- TiSnS4 (I-4, #82): PBEsol (remark: without LO-TO splitting) maximum zone-center phonon frequency (no LO-TO splitting) 421 cm^-1
- C4H7I2NTe2 (Cc, #9), uniaxial [001] strain of +3.6%: HSE06 calculated band-gap energy 2.76 eV
- Co2NiAl5 (R-3m, #166), under 4.5 GPa pressure: r²SCAN calculated band-gap energy 0.00 eV
- HfCr2N (Cm): r²SCAN (remark: doubtful) formation energy -0.45 eV per atom
- Y2Pt6Al (C2/m, #12): MVS calculated band-gap energy 0.00 eV
- MnGaSn (I4/mmm, #139), magnetic ordering: ferromagnetic: optB86b-vdW (remark: doubtful: it includes the strain energy of another functional's geometry) formation energy -0.05 eV per atom
- C10H20MgO12 (P-1), at 1 GPa: HLE17 (remark: doubtful) reciprocal of the direction-averaged inverse hole effective mass 5.544 mₑ
- Li3NiO2 (P42/mnm, #136): rSCAN net magnetization 0.17 μB/atom
- Sc3S (Cmcm, #63), uniaxial [010] strain of -3%: PBEsol near-Fermi-level density of states (DOS, window half-width ≈ 0.2 eV) 0.972 states/eV per atom, total energy per atom referenced to zero strain 5.169 meV per atom, axial stress under uniaxial loading (tensile positive) -2.591 GPa
- K6AsBi (P-6m2, #187), +1% biaxial strain parallel to (10-10): r²SCAN total energy per atom referenced to zero strain 0.583 meV per atom, mean in-plane stress σ_∥ (positive = tensile) 0.249 GPa
- GeSb4S7 (P-3m1), +1.5% biaxial strain in the (0001) plane: LDA (VWN) calculated band-gap energy 0.24 eV
- Ni3Sn4 (C2/m, #12), uniaxial [100] strain of -1.2%: HSE06 calculated band-gap energy 0.00 eV [expt.: unstrained Ni3Sn4 (C2/m): band gap = 0 eV (metallic, no gap)]
- niobium ditelluride (P63/mmc, #194), (0001) plane strained biaxially by +2%, remaining dimensions unchanged: r2SCAN+D3(BJ) near-Fermi-level density of states (DOS, window half-width ≈ 0.4 eV) 0.666 states/eV per atom, total energy per atom referenced to zero strain 8.581 meV per atom, mean in-plane stress σ_∥ (positive = tensile) 2.654 GPa
- orthorhombic CsPbBr3 (Pnma): HSE06 calculated band-gap energy 3.74 eV
- ScZr4In (Cmmm): HSE06 calculated band-gap energy 0.00 eV
- ludlockite PbFe4As10O22, -1% biaxial strain parallel to (001): LDA (remark: not the ground state) net magnetization 0.54 μB/atom
- In3AlNSb3 (P3m1, #156): r²SCAN formation energy 0.06 eV per atom
- Hf2FePdP2 (P-4m2, #115): r²SCAN reciprocal of the direction-averaged inverse hole effective mass 0.821 mₑ, VRH shear modulus G 65.79 GPa, E_Hill 174.4 GPa, elastic stiffness constant C11 269.6 GPa, elastic stiffness constant C12 115.0 GPa
- molybdenum diarsenide (C2/m, #12): r²SCAN near-Fermi-level density of states (DOS, window half-width ≈ 0.2 eV) 0.327 states/eV per atom
- CuHfF6 (R-3, #148): r²SCAN (remark: doubtful: it includes the strain energy of another functional's geometry) formation energy -3.14 eV per atom
- boron triiodide (P63/m, #176): HSE06+D3 (remark: doubtful: two programs disagree under rev-vdW-DF2) lattice constant c 7.701 Å [expt.: a = 6.991, c = 7.364 Å (diffraction)]
- Nb2TiSiC4 (P3m1, #156): r2SCAN+SOC formation energy -0.14 eV per atom
- SbSc3S4Te2 (Cm, #8): PBEsol conduction-band effective mass 1.18 mₑ
- NaMg5 (P6/mmm, #191), in the SrMg5 lattice: PBEsol average nearest-neighbour interatomic distance 3.148 Å, mean distance d_avg of the 18 nearest atoms from the Na site 3.827 Å